How well do first-principles methods describe RhTe2 (Pa-3)?

Volume
- calculated, PET-OMat-S (machine-learned potential): 23.13 Å³/atom
- calculated, PBE: 23.18 Å³/atom
- calculated, r2SCAN: 22.88 Å³/atom
- calculated, PBEsol: 22.14 Å³/atom
- calculated, MACE-MPA-0 (machine-learned potential): 23.09 Å³/atom
- calculated, PET-OMAD-S (machine-learned potential): 22.35 Å³/atom
- calculated, r2SCAN+rVV10: 22.57 Å³/atom
- calculated, optB88-vdW: 23.45 Å³/atom
- lab: 22.27 Å³/atom (diffraction)

Density
- calculated, PBEsol: 8.95 g/cm³
- calculated, r2SCAN: 8.66 g/cm³
- calculated, PBE: 8.55 g/cm³
- calculated, r2SCAN+rVV10: 8.78 g/cm³
- calculated, optB88-vdW: 8.45 g/cm³
- lab: 8.84 g/cm³ (pyrite, polycrystal)
- lab: 8.89 g/cm³ (pyrite, polycrystal, X-ray density from lattice parameter)

Band gap
- calculated, PBEsol: 0.00 eV
- calculated, revPBE: 0.00 eV
- calculated, HSE06: 0.00 eV
- calculated, r2SCAN+rVV10: 0.00 eV
- calculated, LDA: 0.00 eV
- calculated, rVV10: 0.00 eV
- calculated, PBE: 0.00 eV
- calculated, MS2: 0.00 eV
- calculated, AM05: 0.00 eV
- calculated, optB88-vdW: 0.00 eV
- calculated, r2SCAN: 0.00 eV
- calculated, HSE03: 0.00 eV
- lab: 0 eV (a metal, no gap)

Lattice constant a
- calculated, PBEsol: 6.429 Å
- calculated, PBE: 6.528 Å
- calculated, r2SCAN: 6.5 Å
- lab: 6.441 Å (C2, low temperature form)
- lab: 6.442 Å (C2)
- lab: 6.443 Å (pyrite, polycrystal)

Superconducting temperature
- calculated, anisotropic Eliashberg theory in PBEsol: 3.7 K
- calculated, isotropic Eliashberg theory in PBEsol: 3 K
- lab: 1.51 K (C2)
- lab: 1.5 K